Calculated properties

wurtzite boron phosphide, +0.8% biaxial strain parallel to (11$\bar{2}$0) / DFT (PBEsol) / atomic volume 11.7 Å^3/atom [experiment: unstrained BP (F-43m): volume = 11.68 Å³/atom (diffraction)]
wurtzite zinc sulfide (P6$_3$mc, No. 186), -1% biaxial strain parallel to (0001) / r2SCAN meta-GGA / atomic volume 19.3 Å^3/atom [experiment: unstrained ZnS (P63mc): volume = 19.81 Å³/atom (diffraction)]
cubic boron nitride, 4 GPa / DFT (PBEsol) / atomic volume 5.8 Å^3/atom [experiment: BN (F-43m) at ambient pressure: volume = 5.91 Å³/atom (diffraction)]
wurtzite aluminum nitride (P6$_3$mc, No. 186), -1% biaxial strain parallel to (0001) / PET-MAD-S 1.6+D3(BJ) (machine-learned potential) / atomic volume 10.2 Å^3/atom [experiment: unstrained AlN (P63mc): volume = 10.43 Å³/atom (diffraction)]
cubic gallium arsenide, under uniaxial strain of -2.4% in the [110] direction / DFT (PBEsol) / atomic volume 22.7 Å^3/atom [experiment: unstrained GaAs (F-43m): volume = 22.59 Å³/atom (diffraction)]
silver nitrate (AgNO$_3$) (R$\bar{3}$c, No. 167) / DFT-LDA / atomic volume 11.8 Å^3/atom [experiment: AgNO3 (Pbca): volume = 12.97 Å³/atom (diffraction)]
LiI (Fm-3m) / DFT (PBEsol) / atomic volume 25.9 Å^3/atom [experiment: volume = 27.00 Å³/atom (diffraction)]
L11 PtCu (R$\bar{3}$m, No. 166) / AM05 / atomic volume 13.3 Å^3/atom
lithium metaphosphate (LiPO$_3$) (R$\bar{3}$c, No. 167) / SevenNet-l3i5+D3(BJ) (machine-learned potential) / atomic volume 10.5 Å^3/atom [experiment: LiPO3 (P21/c): volume = 11.91 Å³/atom (diffraction)]
HAlO2 (Pmn21), +3% biaxial strain in the (001) plane / PBE+D3(BJ) / atomic volume 7.5 Å^3/atom [experiment: unstrained HAlO2 (Pmn21): volume = 7.05 Å³/atom (diffraction)]
CaB6 (Pm-3m) / DFT (PBEsol) / atomic volume 10.0 Å^3/atom [experiment: volume = 10.21 Å³/atom (diffraction)]
W$_7$Ta (P$\bar{4}$m2, No. 115) / GFN1-xTB (tight binding) / atomic volume 17.3 Å^3/atom
γ-titanium aluminide, 4 GPa / DFT (PBEsol) / atomic volume 15.3 Å^3/atom
B1 scandium arsenide / DFT (PBEsol) / atomic volume 19.8 Å^3/atom [experiment: volume = 20.39 Å³/atom (diffraction)]
Al$_2$NP (P3m1, No. 156) / DFT (PBEsol) / atomic volume 14.9 Å^3/atom
periclase (magnesium oxide), +1% biaxial strain parallel to (111) / DFT (PBEsol) / atomic volume 9.5 Å^3/atom [experiment: unstrained MgO (Fm-3m): volume = 9.35 Å³/atom (300 K, diffraction)]
Ti$_2$Cd (I4/mmm, No. 139) / r2SCAN meta-GGA / atomic volume 18.2 Å^3/atom [experiment: volume = 18.36 Å³/atom (diffraction)]
rock-salt YSe (Fm-3m) / DFT (PBE) / atomic volume 24.0 Å^3/atom [experiment: volume = 23.19 Å³/atom (diffraction)]
MoAl5 (P6322) / WC / atomic volume 15.3 Å^3/atom [experiment: volume = 15.43 Å³/atom (diffraction)]
aluminum diboride (AlB$_2$) (P6/mmm, No. 191) / optB88-vdW / atomic volume 8.6 Å^3/atom
YNi2Si2 (I4/mmm) / PET-OMAD-S (machine-learned potential) / atomic volume 14.6 Å^3/atom [experiment: volume = 14.97 Å³/atom (diffraction)]
Zr$_2$N$_2$S (P$\bar{3}$m1, No. 164) / r2SCAN meta-GGA / atomic volume 14.6 Å^3/atom [experiment: volume = 14.43 Å³/atom (diffraction)]
ordered Ta$_{0.5}$Nb$_{0.5}$Ru (P4/mmm, No. 123) / rev-vdW-DF2 / atomic volume 15.8 Å^3/atom
NaInSe$_2$ (R$\bar{3}$m, No. 166), +3.6% biaxial strain parallel to (0001) / DFT (PBEsol) / atomic volume 24.8 Å^3/atom [experiment: unstrained NaInSe2 (R-3m): volume = 23.79 Å³/atom (diffraction)]
hcp Ru (P63/mmc) / PET-OMAD-S (machine-learned potential) / atomic volume 13.3 Å^3/atom [experiment: volume = 13.55 Å³/atom (diffraction)]
hcp Y (P63/mmc), at 4 GPa / DFT (PBE) / atomic volume 30.1 Å^3/atom [experiment: Y (P63/mmc) at ambient pressure: volume = 33.79 Å³/atom (diffraction)]
sodium (Na) (Im$\bar{3}$m, No. 229), 2 GPa / DFT (PBEsol) / atomic volume 30.3 Å^3/atom [experiment: Na (Im-3m) at ambient pressure: volume = 39.49 Å³/atom (293 K, diffraction)]
diamond cubic Si (Fd-3m) / modified Tersoff (force field) / atomic volume 20.0 Å^3/atom [experiment: volume = 20.02 Å³/atom (298 K, diffraction)]
beta1-trinickel silicide / DFT-LDA / atomic volume 10.1 Å^3/atom
MoCoNiCu (I$\bar{4}$m2, No. 119) / PET-OMat-S (machine-learned potential) / atomic volume 12.0 Å^3/atom
K$_4$HgP$_2$ (R$\bar{3}$m, No. 166) / PET-OMAD-S (machine-learned potential) / atomic volume 34.7 Å^3/atom [experiment: volume = 35.78 Å³/atom (diffraction)]
ordered Sc$_{0.5}$Al$_{0.5}$N (P3m1, No. 156) / DFT (PBEsol) / atomic volume 12.2 Å^3/atom